SrCu2Si2 [I4/mmm, tetragonal]
functional: r2SCAN
length of lattice vector a: 4.169 Å
lattice parameter c: 9.920 Å
crystal density: 5.217 g/cm^3
nearest-neighbor distance averaged over all atoms: 2.582 Å
shortest interatomic distance d_min: 2.429 Å
experimental value: a = 4.2 Å

Sc3Zr3MnAs2 [P31m]
functional: r2SCAN
length of lattice vector a: 7.432 Å
lattice parameter c: 3.733 Å

Hf2NbS3Te3 [P3m1], Sb substituting for Te (site 2 of 3), 1 in 12
functional: r2SCAN+D3(BJ)
length of lattice vector a: 3.664 Å
lattice parameter c: 19.24 Å
average distance from the impurity site to the 3 nearest atoms: 2.889 Å
volumetric strain based on volume per atom: -0.808 %

Ge2Mg2S3Te [Cm]
functional: HSE06
length of lattice vector a: 13.35 Å
unit-cell edge length b: 3.846 Å
lattice parameter c: 6.778 Å
crystal density: 4.015 g/cm^3
nearest-neighbor distance averaged over all atoms: 2.510 Å
conventional unit cell angle β: 97.05 degrees

TaPd2 [Immm], Au substituting for Pd, 1 in 18
functional: r2SCAN
length of lattice vector a: 2.871 Å
unit-cell edge length b: 3.864 Å
lattice parameter c: 8.440 Å
average distance from the impurity site to the 12 nearest atoms: 2.824 Å
volumetric strain based on volume per atom: 0.476 %

Ca2Rh3Al [R-3m, rhombohedral]
functional: r2SCAN
length of lattice vector a: 5.552 Å
lattice parameter c: 11.96 Å

Hf2Nb2S5Te3 [Pm, monoclinic], As-for-Te substitution (site 3 of 3), 1 in 6
functional: r2SCAN+D3(BJ)
length of lattice vector a: 6.236 Å
unit-cell edge length b: 3.572 Å
lattice parameter c: 12.94 Å
average distance from the impurity site to the 3 nearest atoms: 2.592 Å
volumetric strain based on volume per atom: -1.407 %

Ti2WMoTe8 [Pmm2, orthorhombic], Ta-for-Mo substitution, 1 in 4
functional: rVV10
length of lattice vector a: 3.680 Å
unit-cell edge length b: 13.89 Å
lattice parameter c: 6.452 Å
average distance from the impurity site to the 6 nearest atoms: 2.824 Å
volumetric strain based on volume per atom: 0.540 %

ordered Sn0.4Si0.6 [Cm, monoclinic]
functional: r2SCAN
length of lattice vector a: 13.83 Å
unit-cell edge length b: 4.142 Å
lattice parameter c: 10.22 Å

MgZnSn3O8 [Cm]
functional: r2SCAN
length of lattice vector a: 9.940 Å
unit-cell edge length b: 6.129 Å
lattice parameter c: 5.373 Å

Pb2SnSTe2 [P-3m1, trigonal], Se-for-S substitution, 1 in 4
functional: r2SCAN
length of lattice vector a: 4.464 Å
lattice parameter c: 10.93 Å
average distance from the impurity site to the 6 nearest atoms: 3.090 Å
volumetric strain based on volume per atom: 0.852 %

TiSTe [P2/m, monoclinic], Se-for-Te substitution, 1 in 8
functional: r2SCAN+D3(BJ)
length of lattice vector a: 6.179 Å
unit-cell edge length b: 3.482 Å
lattice parameter c: 6.417 Å
average distance from the impurity site to the 3 nearest atoms: 2.539 Å
volumetric strain based on volume per atom: -1.170 %